First-principles data

Experimentally, Ca4Bi2O (I4/mmm) has a = 4.719 Å. Calculations on anti-K2NiF4-type Ca4Bi2O with HSE06 yield a lattice constant a of 4.744 Å, a lattice constant c of 16.55 Å, a density of 5.297 g/cm³, a mean distance to the nearest neighbour of 2.717 Å, a shortest distance from Ca to its first shell of neighbours of 2.372 Å and a longest distance from Ca to its first shell of neighbours of 2.705 Å.

Calculations on monoclinic Hf1 Se12 Zr3 (#8) with HSE06+D3 yield a lattice constant a of 10.79 Å, a lattice constant b of 7.474 Å, a lattice constant c of 10.44 Å, a density of 6.030 g/cm³, a mean distance to the nearest neighbour of 2.523 Å and a β of the conventional cell of 113.7 °.

Calculations on Hf2Zr3Se4Te6 (Cm) (-1.5% uniaxial strain along [100]) with r2SCAN+D3(BJ) yield a lattice constant a of 23.82 Å, a lattice constant b of 3.887 Å, a lattice constant c of 9.522 Å, a density of 6.617 g/cm³, a mean distance to the nearest neighbour of 2.748 Å and a shortest distance from Hf to its first shell of neighbours of 2.662 Å.

Calculations on orthorhombic Ge1 Rh2 Si1 Sr1 (#42) (ordered, space group I4mm) with r2SCAN yield a lattice constant a of 5.869 Å, a lattice constant b of 5.871 Å, a lattice constant c of 10.74 Å, a density of 7.073 g/cm³ and a mean distance to the nearest neighbour of 2.563 Å.

Calculations on trigonal Hf1 Se10 Sn4 (#164) ((0001)-plane biaxial strain: -1%) with r2SCAN+D3(BJ) yield a lattice constant a of 3.770 Å, a lattice constant c of 31.37 Å, a density of 6.205 g/cm³, a mean distance to the nearest neighbour of 2.691 Å, a shortest distance from Hf to its first shell of neighbours of 2.668 Å and a longest distance from Hf to its first shell of neighbours of 2.668 Å.

With r2SCAN, we obtain for tetragonal Li8 Pt1 (#139) ((001)-plane biaxial strain: -3.6%) (remark: doubtful) a lattice constant a of 8.355 Å, a lattice constant c of 4.250 Å and a longest distance from Pt to its first shell of neighbours of 2.780 Å.

In experiments on Mg2TiO4 (cubic, Fd-3m), the density is 3520 kg/m³. Calculations on inverse spinel Mg2TiO4 (#74) with PBEsol yield a lattice constant a of 5.929 Å, a lattice constant b of 5.960 Å, a lattice constant c of 8.472 Å, a density of 3.560 g/cm³, a mean distance to the nearest neighbour of 1.968 Å and a shortest distance from Ti to its first shell of neighbours of 1.924 Å.

Experiment gives Pb2Ti4O9F2 (C2/m) a = 14.63, b = 3.83 Å (powder, synchrotron X-ray Rietveld refinement, on the paper's own axes). With r2SCAN, we obtain for Pb2Ti4O9F2 (C2/m) (-2% biaxial strain in the (010) plane) a lattice constant a of 14.47 Å, a lattice constant b of 3.880 Å, a lattice constant c of 10.06 Å, a density of 6.332 g/cm³, a mean distance to the nearest neighbour of 1.978 Å and a shortest distance from O to its first shell of neighbours of 1.766 Å.

With r2SCAN+D3(BJ), we obtain for triclinic C5H5NTe3 (#2) a lattice constant a of 4.461 Å, a lattice constant b of 7.213 Å, a lattice constant c of 13.60 Å, a density of 3.679 g/cm³, a mean distance to the nearest neighbour of 1.398 Å and a shortest distance from C to its first shell of neighbours of 1.086 Å.

Calculations on tetragonal Cu1 In1 Sn1 (#99) with PBEsol yield a lattice constant a of 3.180 Å, a lattice constant c of 12.02 Å, a density of 8.120 g/cm³, a mean distance to the nearest neighbour of 2.880 Å, a shortest distance from Cu to its first shell of neighbours of 2.797 Å and a longest distance from Cu to its first shell of neighbours of 3.604 Å.

With r2SCAN+D3(BJ), we obtain for ZrTiSe2Te2 (P3m1) (at 4.5 GPa) a lattice constant a of 3.681 Å, a lattice constant c of 12.12 Å, a density of 6.446 g/cm³, a mean distance to the nearest neighbour of 2.657 Å, a shortest distance from Ti to its first shell of neighbours of 2.526 Å and a longest distance from Ti to its first shell of neighbours of 2.758 Å.

Experiment gives Au1 Ce1 Ge1 (P63mc) a = 4.457, c = 7.91 Å (NdPdSb type). With PBEsol, we obtain for hexagonal Au1 Ce1 Ge1 (#186) a lattice constant a of 4.401 Å, a lattice constant c of 7.780 Å, a density of 10.43 g/cm³, a mean distance to the nearest neighbour of 2.739 Å, a shortest distance from Au to its first shell of neighbours of 2.565 Å and a longest distance from Au to its first shell of neighbours of 2.565 Å.

With r2SCAN, we obtain for tetragonal Ag1 Mg3 Y4 (#123) ((110)-plane biaxial strain: -1.5%) a lattice constant a of 3.743 Å, a lattice constant c of 14.86 Å, a density of 4.281 g/cm³, a mean distance to the nearest neighbour of 3.186 Å, a shortest distance from Ag to its first shell of neighbours of 3.130 Å and a longest distance from Ag to its first shell of neighbours of 3.181 Å.

Calculations on SrIr2P2 (I4/mmm) (+3% uniaxial strain along [110]) with r2SCAN yield a lattice constant a of 3.996 Å, a lattice constant c of 11.87 Å, a density of 9.359 g/cm³, a mean distance to the nearest neighbour of 2.547 Å, a shortest distance from Sr to its first shell of neighbours of 3.253 Å and a longest distance from Sr to its first shell of neighbours of 3.578 Å.

Calculations on monoclinic S4 Se4 Si1 Sn3 (#10) ((100)-plane biaxial strain: +0.75%) with HSE06+D3 yield a lattice constant a of 6.287 Å, a lattice constant b of 3.676 Å, a lattice constant c of 12.65 Å, a density of 4.704 g/cm³, a mean distance to the nearest neighbour of 2.513 Å and a shortest distance from S to its first shell of neighbours of 2.309 Å.

With r2SCAN, we obtain for monoclinic Ir1 Mn2 (#12) (at 3 GPa) a lattice constant a of 9.229 Å, a lattice constant b of 2.606 Å, a lattice constant c of 6.037 Å, a density of 14.29 g/cm³, a mean distance to the nearest neighbour of 2.418 Å and a shortest distance from Mn to its first shell of neighbours of 2.345 Å.

With rev-vdW-DF2, we obtain for SnMoSe4 (P2/m) a lattice constant a of 5.726 Å, a lattice constant b of 3.561 Å, a lattice constant c of 6.918 Å, a density of 6.254 g/cm³, a mean distance to the nearest neighbour of 2.580 Å and a β of the conventional cell of 92.97 °.

Calculations on orthorhombic Cu4 La3 Pd4 (#71) (uniaxial [100] strain of +0.5%) with r2SCAN yield a lattice constant a of 4.269 Å, a lattice constant b of 7.027 Å, a lattice constant c of 14.31 Å, a density of 8.487 g/cm³, a mean distance to the nearest neighbour of 2.699 Å and a shortest distance from La to its first shell of neighbours of 3.016 Å.

Experiment gives unstrained LaF3 (P-3c1) a density of 5.962 g/cm³ (single crystal, 208 K). Experiment gives unstrained LaF3 (P63/mmc) a = 4.149 Å (290 K, Z=2 subcell). Calculations on LaF3 (P63/mmc) (-1% uniaxial strain along [0001]) with PBEsol yield a lattice constant a of 4.132 Å, a lattice constant c of 7.209 Å, a density of 6.104 g/cm³, a mean distance to the nearest neighbour of 2.381 Å, a shortest distance from F to its first shell of neighbours of 2.380 Å and a longest distance from F to its first shell of neighbours of 2.682 Å.

Calculations on rhombohedral Co1 Ge1 Sr2 (#160) (uniaxial [0001] strain of -1%) with r2SCAN yield a lattice constant a of 4.152 Å, a lattice constant c of 24.57 Å, a density of 4.166 g/cm³, a mean distance to the nearest neighbour of 2.787 Å, a shortest distance from Sr to its first shell of neighbours of 3.176 Å and a longest distance from Sr to its first shell of neighbours of 3.178 Å.

With HSE06+D3, we obtain for monoclinic C7H8N4S (#4) a lattice constant a of 4.366 Å, a lattice constant b of 5.366 Å, a lattice constant c of 17.30 Å, a density of 1.479 g/cm³, a mean distance to the nearest neighbour of 1.188 Å and a β of the conventional cell of 93.14 °.

Calculations on Sc4RuCo (I422) (at 4 GPa) with r2SCAN yield a lattice constant a of 6.233 Å, a lattice constant c of 5.695 Å, a density of 5.101 g/cm³ and a mean distance to the nearest neighbour of 2.700 Å.

Experiment gives Y2SiO5 (C2/c) a = 14.406, b = 6.728, c = 10.421 Å (diffraction, on the paper's own axes). Experiment gives unstrained Y2SiO5 (C2/c) a density of 4.44 g/cm³ (single crystal, X-ray density, X-ray diffraction). Calculations on X2-Y2SiO5 (C2/c) (-2% biaxial strain in the (001) plane) with r2SCAN yield a lattice constant a of 14.15 Å, a lattice constant b of 6.606 Å, a lattice constant c of 10.47 Å, a density of 4.559 g/cm³, a mean distance to the nearest neighbour of 1.836 Å and a shortest distance from Y to its first shell of neighbours of 2.192 Å.

With r2SCAN, we obtain for monoclinic Bi6 La1 Y5 (#12) a lattice constant a of 7.815 Å, a lattice constant b of 13.54 Å, a lattice constant c of 7.819 Å, a density of 7.824 g/cm³, a mean distance to the nearest neighbour of 3.159 Å and a β of the conventional cell of 109.5 °.